Calculated properties

Mn$_2$Cl$_2$BrI (Cm), In$_\text{Mn}$ defect (next to 3 Br and 3 Cl), 1 in 8 | LDA (remark: doubtful: it includes the strain energy of another functional's geometry) | substitutional energy -0.20 eV
HfBe$_2$ (P6/mmm), Ti$_\text{Hf}$ defect, 1 in 12 | PET-MAD-S 1.6 (machine-learned potential) | substitutional energy 0.21 eV
(110) ZnCu$_2$Au surface (Pmm2), 8.7 Å film | r2SCAN | average nearest-neighbor distance 2.545 Å | distance between the top and bottom atomic planes of the slab 6.793 Å | minimum interatomic distance 2.486 Å
TaAgS$_3$ (Cmcm) | OFR2 | electronic density of states near the Fermi level (within about 0.4 eV) 0.053 states/eV per atom
MnLiKCl$_6$ (P312), O$_\text{i}^{×}$ defect, 27-atom cell | PBEsol+U | total spin moment m$_s$ of the cell 11 μB | max. atomic spin moment m$_s$ 3.345 μB
double perovskite NiMnIn$_2$O$_6$ | r2SCAN+rVV10 | atomic volume 10.2 Å3/atom
ScNb2Si2 (P4/mbm), (100) surface, 13.7 Å film | BEEF-vdW (remark: doubtful: it includes the strain energy of another functional's geometry) | surface formation energy 2.64 J m⁻²
(11$\bar{2}$0) Sc$_3$O surface (P6$_3$22), 8.4 Å film | HSE06 | work function φ 2.93 eV
Co4Ni (I4/m) | rev-vdW-DF2 (remark: doubtful: it includes the strain energy of another functional's geometry) | formation energy from the elements 0.01 eV per atom
Mo2CSi (P-6m2), Nb substituting for Mo, 1 in 18 | PBEsol | substitutional energy -0.23 eV
MoRh$_2$O$_6$ (P4$_2$/mnm), O$_\text{i}^{×}$ defect, 36-atom cell, from the pure elements | PBEsol | ΔE$_f$ 2.22 eV
MnBaN$_3$ (Cmcm) | PBEsol+DMFT | calculated electronic band gap 0.00 eV
(11$\bar{2}$0) PbCdEu surface (P6$_3$mc), 7.5 Å film | HSEsol (remark: doubtful: it includes the strain energy of another functional's geometry) | surface formation energy 0.81 J m⁻²
K2TiBr4I2(001) slab (C2/m), 12.5 Å thick film | rev-vdW-DF2 (remark: doubtful: it includes the strain energy of another functional's geometry) | surface formation energy 0.13 J m⁻²
SnGe2Si3N8 (R-3m), As substituting for N (next to 1 Ge and 3 Si), 1 in 16 | GAM | calculated energy separation between the highest filled and lowest empty states 0.000 eV
Y4N2STeSe (Cm) | r2SCAN | median photon energy of the optical transitions 5.513 eV | energy relative to the composition-weighted average of Y$_4$N$_2$STe$_2$ and Y$_4$N$_2$SSe$_2$ in their C2/m forms 7.722 meV/atom
Y3Sc2GaSe6 (Cm) | r2SCAN | calculated electronic band gap 0.00 eV
(101) MnHf$_2$B$_2$ surface (P4/mbm), 7.3 Å film | PBEsol | average nearest-neighbor distance 2.130 Å | distance between the top and bottom atomic planes of the slab 6.607 Å | minimum interatomic distance 1.736 Å
3R-GaSe, In$_\text{Ga}$ defect (site 2 of 2), 1 in 14 | LDA (remark: doubtful: it includes the strain energy of another functional's geometry) | substitutional energy 0.24 eV
YAu2Si2 (I4/mmm) | r2SCAN | lattice parameter a 4.258 Å | lattice parameter c 10.15 Å [observed: a = 4.23, c = 10.18 Å (ThCr2Si2 type, X-ray powder diffraction)]
Sn$_3$ZrS$_4$Se$_4$ (Cm), In$_\text{Sn}$ defect (next to 2 S and 4 Se), 1 in 6 | LDA (remark: doubtful: it includes the strain energy of another functional's geometry) | substitutional energy 0.29 eV
SrPd2In (Pmmn) | LDA | electronic density of states near the Fermi level (within about 0.4 eV) 0.385 states/eV per atom
C54 Al$_2$Ru, Hf$_\text{Al}$ defect, 1 in 16 | optB88-vdW | calculated widest DOS gap near the Fermi level E$_F$ 0.259 eV | calculated energy separation between the highest filled and lowest empty states 0.000 eV [observed: undoped Al2Ru (Fddd): band gap = 0.3 eV (polycrystal, 95% dense, Arrhenius fit of resistivity above 500 K)]
RhLaSr$_2$ (R3m) | PBEsol | lowest zone-center optical phonon frequency (negative if imaginary) 32.01 cm-1